| Compound | Symmetry | System | Functional | Remark | Result | experiment |
|---|---|---|---|---|---|---|
| LiZr2ON2 | I4/mmm | spin-orbit: if heavy | phonons alone in r²SCAN, at 300 K | - | resistivity due to electron-phonon scattering at 300 K 28.82 μΩ·cm; r2SCAN electron mean free path at 300 K, including any spin-orbit correction 5.1 nm | - |
| Zn5OS4 | I-4 | - | a fit to the RPA's screening (on r²SCAN's bands) | - | inverse screening length μ 1.31 Å⁻¹ | - |
| LaIr3B2 | P6/mmm | - | hybrid DFT (HSE06) | - | formation enthalpy -0.79 eV per atom | - |
| VGe | Pnma | - | DFT (r2SCAN) | - | average volume per atom 14.9 Å3/atom | - |
| ReIr2 | P63/mmc | (0001) surface | r²SCAN+rVV10 | - | electron work function 5.18 eV | - |
| CuAl3O2N2 | P-3m1 | - | the Bethe-Salpeter equation (on r²SCAN's bands) | - | lowest singlet exciton binding energy from the Bethe–Salpeter equation 0.640 eV; E(S1) − E(T1) 133.4 meV; oscillator strength f of the lowest-energy bright exciton, maximized over light polarization 12.3 per nm³; total oscillator strength per unit volume of the lowest-energy bright exciton 8.22 per nm³; energy of the first non-dark singlet exciton relative to the lowest singlet 0.000 meV; first bright exciton energy above S1 0.000 meV | - |
| antimony(III) telluride | C2/m | - | r²SCAN+rVV10 | - | net magnetization 0.00 μB/atom | - |
| Cs2MoO3 | Cmcm | - | r²SCAN+U | - | mass per unit volume 5.54 g/cm3; energy relative to competing phases 130 meV/atom | - |
| Si3As4O12 | C2 | - | r²SCAN+rVV10 | - | modulus of rigidity (G) 21.8 GPa; Young's modulus 52.5 GPa | - |
| CsCuTe2SeS | P212121 | - | DFT (r2SCAN) | - | bulk elastic modulus 14 GPa | - |
| tetragonal Mn2B | I4/mcm | double counting: fixed, bands: r2scan, kelvin: 600 | r²SCAN+DMFT at 600 K with a fixed double counting | with mostly assumed scattering | electronic thermal conductivity κe in the paramagnetic state at 600 K from DMFT 35.8 W/mK | - |
| Li4InGa3Te8 | P-4 | - | r²SCAN+rVV10 | - | average volume per atom 30.3 Å3/atom | - |
| Zn7InCrSn3ON11 | Pmn21 | - | DFT (r2SCAN) | - | formation enthalpy -0.24 eV per atom | - |
| NaAlGe | P63mc | temperature: 300 | Boltzmann equation in PET-MAD, on a structure that the potential relaxed and DFT didn't | - | proportion of lattice thermal conductivity due to interband phonon tunnelling at 300 K (Boltzmann transport, machine-learned interatomic potential) 3.25 %; relative weight of the four-phonon channel in the scattering of phonons that carry heat, from MLIP-based Boltzmann transport at 300 K 5.8 %; phonon MFP at 50% of cumulative κL at 300 K from the Boltzmann transport equation with an MLIP 20.5 nm; a-axis lattice thermal conductivity at 300 K (BTE, machine-learned potential) 5.41 W/mK; κL along b at 300 K (BTE, MLIP) 5.41 W/mK; c-axis phonon thermal conductivity κph at T = 300 K (Boltzmann transport equation, MLFF) 5.39 W/mK | - |
| SiTe2O8 | C2 | - | hybrid DFT (HSE06) | - | net magnetization 0.00 μB/atom | - |
| Na2BeSe2 | Ibam | bands: hse06, direction: fastest, kelvin: 300, field: 100, length: 50 | ensemble Monte Carlo (on r²SCAN's valleys corrected by HSE06) | - | electron drift mobility in the field direction from Monte Carlo simulation 160 cm² V⁻¹ s⁻¹ | - |
| BeWN2 | R3m | - | DFT (r2SCAN) | - | modulus of rigidity (G) 196 GPa; Young's modulus 485 GPa | - |
| MnFeNi4 | C2/m | - | DFT (r2SCAN) | - | formation enthalpy -0.09 eV per atom | - |
| TiSiSe | P4/nmm | - | DFT (r2SCAN) | - | mass per unit volume 4.98 g/cm3; energy relative to competing phases -1 meV/atom; E_coh 4.89 eV per atom; density of states at the Fermi level 0.20 per eV per atom | - |
| Ag2HgGeTe4 | I-4 | - | hybrid DFT (HSE06) | - | calculated band gap Eg 0.55 eV | - |
| Mo6IrGe | Pm-3 | (312) surface | DFT (r2SCAN) | - | surface energy σ 2.89 J/m2 | - |
| RbTl2LaSeS2 | P21/m | (001) surface | r²SCAN+rVV10 | - | surface energy σ 0.17 J/m2 | - |
| 1T-platinum ditelluride | - | - | rev-vdW-DF2 | - | average volume per atom 25.1 Å3/atom | volume = 24.43 Å³/atom (diffraction) |
| SnGeSi2 | I-42d | - | hybrid DFT (HSE06) | - | calculated smallest direct gap 1.21 eV | - |
| CuVF5 | C2/c | - | DFT (r2SCAN) | - | mass per unit volume 4.02 g/cm3; energy relative to competing phases 1 meV/atom; E_coh 4.51 eV per atom | - |
| SrCuScTe3 | Cmcm | temperature: 600, bands: hse06, carriers: electrons, doping: 19 | r²SCAN's bands fitted to HSE06's (with spin-orbit coupling) | - | Eg of the adopted band structure in HSE06 with spin-orbit interaction 0.65 eV | - |
| MoGe | P213 | spin-orbit: if heavy | linear response in r²SCAN | - | electron-phonon coupling constant λ 1.05 | - |
| HfTaN3 | R-3 | - | HSE06+D3 | - | average volume per atom 11.7 Å3/atom | - |
| Th4TiGe4MoN14 | Cm | (201) surface | DFT (r2SCAN) | - | surface energy σ 1.47 J/m2 | - |
| LaAgTi2O6 | R3 | - | r²SCANh | - | calculated smallest direct gap 2.97 eV; calculated band-gap energy (incl. SOC) 2.83 eV; mass per unit volume 6.26 g/cm3; energy relative to competing phases 40 meV/atom | - |
| InAlSe3 | Cm | bands: hse06, direction: fastest, kelvin: 300, field: 100, length: 50 | ensemble Monte Carlo (on r²SCAN's valleys corrected by HSE06) | - | peak electron drift velocity 1.46 10⁷ cm/s; applied field needed to bring electrons to 90% of their highest drift velocity 34 kV/cm; field strength at which the electron drift velocity vd peaks 45 kV/cm; (v_peak − vd(2E_peak))/v_peak for electrons 30 %; electron drift velocity at 100 kV/cm 0.97 10⁷ cm/s; average energy per electron in an electric field of 100 kV/cm 0.458 eV | - |
| Pr4Cu4O11 | P2/m | - | r²SCAN+U | 4f moments left out | net magnetization 0.00 μB/atom | - |